{"formula": "Hf2ZrW3C6", "sg": "#12", "case": "neutral W monovacancy (site 2 of 2), 24-atom cell, chemical potentials of the pure elements", "xc": "r2SCAN-L", "remark": "doubtful: it includes the strain energy of another functional's geometry", "formation energy E_f [eV]": 3.28}
{"formula": "hexagonal dilithium peroxide", "sg": "#194", "experiment": "optical gap = 3.0 eV (powder, 295 K, UV/Vis diffuse reflectance)", "xc": "DD-RSH-CAM", "calculated widest DOS gap near the Fermi level E_F [eV]": 7.090, "calculated E_gap (HOMO-LUMO) [eV]": 7.090}
{"formula": "Ba3NbFe2O9", "sg": "#164", "case": "neutral Fe monovacancy, 30-atom cell, chemical potentials of the pure elements", "xc": "HSE06", "remark": "doubtful: it includes the strain energy of another functional's geometry", "formation energy E_f [eV]": 7.26}
{"formula": "SrCaAg(110) surface", "sg": "#12", "case": "12.1 Å slab", "xc": "TM", "remark": "doubtful: it includes the strain energy of another functional's geometry", "surface energy [J m-2]": 0.72}
{"formula": "Mg3Zr", "sg": "#123", "xc": "r2SCAN", "lattice parameter along the a axis [angstrom]": 3.183, "c [angstrom]": 8.770}
{"formula": "RhMn3Te8", "sg": "R-3m", "case": "sheet, 1 layer", "xc": "PBEsol+SOC", "calculated band-gap energy [eV]": 0.00}
{"formula": "tetragonal yttrium disilicide", "case": "substitutional Cd impurity at the Y site, 1 out of 18", "xc": "HSE06", "DOS near E_F (about ±0.4 eV) [states/eV per atom]": 0.355}
{"formula": "ZnV2O4", "sg": "#141", "experiment": "ordered moment = 0.65 μB (for V, 1.8 K, neutron powder diffraction)", "xc": "HSE12s", "remark": "not the ground state", "highest spin magnetic moment among all atomic sites [μB]": 1.690}
{"formula": "RbAgF2", "sg": "R-3m", "case": "(10-10) surface, 7.1 Å film", "xc": "TASK", "calculated minimum direct band gap [eV]": 3.124}
{"formula": "elpasolite caesium sodium bismuth chloride", "case": "neutral Cl monovacancy, 30-atom supercell", "experiment": "undoped Cs2NaBiCl6 (Fm-3m): optical gap = 3.1 eV (powder, diffuse reflectance)", "xc": "PBEsol", "calculated widest DOS gap near the Fermi level E_F [eV]": 2.154, "calculated E_gap (HOMO-LUMO) [eV]": 0.461}
{"formula": "CmPd3", "case": "slab model of the (111) surface, with a thickness of about 7 Å", "xc": "PBEsol", "remark": "not the ground state", "DOS near E_F (about ±0.2 eV) [states/eV per atom]": 0.409, "spin polarisation in the vicinity of the Fermi level [%]": 7.95, "highest spin magnetic moment among all atomic sites [μB]": 6.646}
{"formula": "TlInF3(010) surface", "sg": "#12", "case": "6.5 Å slab", "xc": "HSE06", "conduction band minimum below the vacuum level [eV]": 3.06}
{"formula": "Ca2NH (dicalcium nitride hydride)", "sg": "#166", "experiment": "Ca2NH (Fd-3m): volume = 16.28 Å³/atom (293 K, diffraction)", "xc": "r2SCAN", "mean atomic volume [A^3/atom]": 16.0}
{"formula": "Ta3WO6", "sg": "#146", "case": "substitutional Nb impurity at the Ta site (site 3 of 3), 1 out of 12", "xc": "LDA", "remark": "doubtful: it includes the strain energy of another functional's geometry", "substitution energy E_sub [eV]": 0.37}
{"formula": "Ba3Mg4La", "sg": "#123", "xc": "PBEsol", "DOS near E_F (about ±0.2 eV) [states/eV per atom]": 0.902, "modulus of rigidity (Hill average) [GPa]": 13.45, "E_VRH [GPa]": 33.36, "stiffness matrix element C11 [GPa]": 29.92, "stiffness matrix element C12 [GPa]": 16.68, "stiffness matrix element C13 [GPa]": 17.38}
{"formula": "La3Ir2", "sg": "#148", "case": "substitutional Sr impurity at the La site (10-fold site), dopant: Sr, 11.1%", "xc": "vdW-DF2", "DOS near E_F (about ±0.4 eV) [states/eV per atom]": 0.710}
{"formula": "Fe4PdNi7(001) surface", "sg": "#2", "case": "18.4 Å slab", "xc": "r2SCAN", "work function [eV]": 4.97}
{"formula": "Cu4Cd2Si2Te3Se5", "sg": "Cm", "xc": "r2SCAN", "density ρ [g/cc]": 5.472, "avg. NN distance r_NN [angstrom]": 2.440, "lattice parameter along the a axis [angstrom]": 11.65, "unit-cell parameter b [angstrom]": 8.321, "c [angstrom]": 8.220, "angle β between the conventional lattice vectors a and c [degrees]": 90.37}
{"formula": "Fe4Co3NiB4", "sg": "Amm2", "xc": "PBEsol", "DOS near E_F (about ±0.4 eV) [states/eV per atom]": 0.934, "spin polarisation in the vicinity of the Fermi level [%]": -26.15, "highest spin magnetic moment among all atomic sites [μB]": 1.698}
{"formula": "SnSi6Ge7", "sg": "#8", "case": "substitutional Sb impurity at the Ge site (site 7 of 7), 1 out of 21", "xc": "PBEsol", "remark": "doubtful", "substitution energy E_sub [eV]": 0.91}
{"formula": "A15 V3Sn", "xc": "optPBE-vdW", "DOS near E_F (about ±0.4 eV) [states/eV per atom]": 1.424}
{"formula": "WHf2S6", "sg": "#162", "xc": "PET-OMat-S (machine-learned potential)", "mean atomic volume [A^3/atom]": 20.5}
{"formula": "chalcopyrite CuGaTe2", "sg": "I-42d", "case": "In substituting for Cu, 1 in 8", "xc": "r2SCAN+SOC", "remark": "doubtful: it includes the strain energy of another functional's geometry", "substitution energy E_sub [eV]": 1.59}
{"formula": "Cd2HgTe3", "sg": "#115", "case": "neutral Te monovacancy (site 2 of 3), 24-atom supercell", "xc": "M06-HF", "calculated widest DOS gap near the Fermi level E_F [eV]": 6.094, "calculated E_gap (HOMO-LUMO) [eV]": 6.094}